{"compound": "Mo₄Sc₂Fe₂NiMg₃O₁₆", "space_group": "P2/m, monoclinic", "method": "r2SCAN+U", "E_form [eV/atom]": -2.43}
{"compound": "AlMn₂ReC", "space_group": "P4/mmm, tetragonal", "method": "r²SCAN", "density [g/cm3]": 8.81, "energy relative to competing phases [meV per atom]": 47, "cohesive energy of the solid [eV/atom]": 5.16, "total DOS at the Fermi energy [per eV per atom]": 0.22}
{"compound": "MnPd4H", "space_group": "P4/mmm", "system": "transition: Néel", "method": "r2SCAN disordered spins", "mean-field estimate of T_N from the spin-disordered state [K]": 182}
{"compound": "Pd₂NpSb", "space_group": "P6₃/mcm, hexagonal", "method": "r2SCAN+rVV10", "remark": "the magnetic order is undecided", "net spin moment [μB per atom]": 0.34}
{"compound": "CuTe2Cl", "space_group": "Pcca", "experimental value": "CuTe2Cl (P21/c): volume = 27.39 Å³/atom (diffraction)", "method": "optB86b-vdW", "average volume per atom [Å³ per atom]": 26.4}
{"compound": "Na2MoTcO6", "space_group": "Fm-3m", "method": "r2SCAN+U", "net spin moment [μB per atom]": 0.00}
{"compound": "CaMn8O16", "space_group": "Pc", "method": "r2SCAN+U", "density [g/cm3]": 4.51, "energy relative to competing phases [meV per atom]": 11}
{"compound": "β′-As2Te3", "space_group": "P21/m", "method": "r2SCAN+D4", "net spin moment [μB per atom]": 0.00}
{"compound": "PdNi₄", "space_group": "I4/mmm, tetragonal", "system": "double counting: fixed, bands: pbesol, kelvin: 600", "method": "PBEsol+DMFT at 600 K with a fixed double counting, paramagnetic", "DMFT spectral gap in the paramagnetic state [eV]": 0.0, "DMFT mass enhancement": 2.12, "Sommerfeld parameter γ per f.u. in dynamical mean-field theory (DMFT) [mJ/(mol K²)]": 100.0, "largest dynamically screened local magnetic moment along a single axis in the paramagnetic phase (DMFT) [μB]": 0.38, "maximum instantaneous local moment along a single axis (DMFT) [μB]": 1.05}
{"compound": "SnScLaO₅", "space_group": "Pnma, orthorhombic", "method": "r2SCAN+rVV10", "average volume per atom [Å³ per atom]": 14.1}
{"compound": "ScAgCs₂F₆", "space_group": "Fm3̄m, cubic", "method": "r²SCAN", "G [GPa]": 15, "elastic modulus [GPa]": 41}
{"compound": "Fe₃Hf", "space_group": "R3̄m, rhombohedral", "method": "r²SCAN", "maximum local magnetic moment [μB]": 2.59, "μ_0M_s [T]": 1.26, "Fermi-level spin polarization magnitude [%]": 17, "energy by which FM order is favored over the best competing order [meV per magnetic atom]": 84}
{"compound": "Cd2Zn3O5", "space_group": "Cmc21", "method": "PET-MAD, harmonic, on a structure that the potential relaxed and DFT didn't", "wavenumber of the lowest-lying q = 0 optical phonon computed with an ML potential (negative for an unstable mode) [cm⁻¹]": 11, "ω_max(Γ) (MLIP, no LO-TO splitting) [cm⁻¹]": 580, "lowest cell-doubling zone-boundary phonon frequency (MLIP, imaginary modes shown as negative) [cm⁻¹]": 6, "imaginary soft-mode frequency from an ML potential (most negative value, 0 if none) [cm⁻¹]": 0, "maximum phonon frequency (machine-learning potential) [cm⁻¹]": 580, "MLIP-predicted mean phonon wavenumber [cm⁻¹]": 282}
{"compound": "Ni₂Co", "space_group": "Pnma, orthorhombic", "method": "r²SCAN", "density [g/cm3]": 9.23, "energy relative to competing phases [meV per atom]": 15, "cohesive energy of the solid [eV/atom]": 4.67, "total DOS at the Fermi energy [per eV per atom]": 0.89}
{"compound": "TiCaN₂", "space_group": "I4₁/amd, tetragonal", "method": "r²SCAN", "net spin moment [μB per atom]": 0.00}
{"compound": "Mg₂GeSiO₆", "space_group": "I2₁2₁2₁, orthorhombic", "system": "treated as non-magnetic", "method": "r2SCAN+U+rVV10", "calculated direct band gap [eV]": 4.45}
{"compound": "V₄ScLu₃Ge₄", "space_group": "P4mm, tetragonal", "method": "r²SCAN", "calculated energy gap [eV]": 0.00}
{"compound": "CrAlCuO₄", "space_group": "Imma, orthorhombic", "method": "r2SCAN+U", "net spin moment [μB per atom]": 0.29}
{"compound": "GaV₂Nb", "space_group": "P4₂/mmc, tetragonal", "system": "(211) surface plane", "method": "r²SCAN", "surface energy per unit area [J/m2]": 2.10}
{"compound": "ReY₂C₂", "space_group": "Pnma, orthorhombic", "method": "r²SCAN", "bulk modulus [GPa]": 127}
{"compound": "NiFe₃Ge₄", "space_group": "R3, rhombohedral", "system": "(31̄2̄1) surface plane", "method": "r²SCAN", "surface energy per unit area [J/m2]": 1.18}
{"compound": "Be₃P₂", "space_group": "I4̄2d, tetragonal", "method": "r2SCAN+rVV10", "E_form [eV/atom]": -0.33}
{"compound": "Ta₃FeN₆", "space_group": "Cm, monoclinic", "method": "r²SCAN", "maximum local magnetic moment [μB]": 3.37, "μ_0M_s [T]": 0.04, "Fermi-level spin polarization magnitude [%]": 30, "energy by which FM order is favored over the best competing order [meV per magnetic atom]": -146}
{"compound": "NbAu₂BaS₄", "space_group": "P2₁, monoclinic", "method": "r²SCAN", "density [g/cm3]": 6.30, "energy relative to competing phases [meV per atom]": 42, "cohesive energy of the solid [eV/atom]": 4.50, "total DOS at the Fermi energy [per eV per atom]": 0.33}